At the PBEsol level, AlNbO4 (Pnc2) shows a Debye temperature from elastic constants of 615.7 K. At the PET-MAD-S 1.6 (machine-learned potential) level, magnesium tin fluoride (MgSnF6) (Fm-3m, #225) shows a formation enthalpy of -3.17 eV per atom. At the HSE06 level, rubidium yttrium sulfide (RbYS2) (R3m, #160) shows a computed band-gap energy of 3.46 eV. As measured, RbYS2 (R-3m) has a band gap of 4.04 eV (doped, band edge in photoluminescence excitation). According to MACE-MPA-0 (machine-learned potential), intermetallic Zn4RhCu (I4/mmm, #139) has a modulus of rigidity (Hill average) of 37.81 GPa, an isotropic Young's modulus in the Voigt–Reuss–Hill (VRH) scheme of 99.45 GPa and a polycrystalline Poisson's ratio ν (Hill average) of 0.315. According to PBEsol, sodium palladium selenide (Na2PdSe2) (Cmc21, #36) (remark: doubtful) has a mean high-frequency relative permittivity of 8.569 and an orientationally averaged refractive index in the long-wavelength limit of 2.927. According to r2SCAN, Ga2SSe2 (Imm2, #44) has a cell volume per atom of 24.3 Å3/atom. According to rVV10, MgS2O6 (R3, #146) has a cell volume per atom of 14.1 Å3/atom. According to vdW-DF2, Mg4AlSn (P4/mmm) has a DOS within ~0.2 eV of E_F of 0.382 states/eV per atom.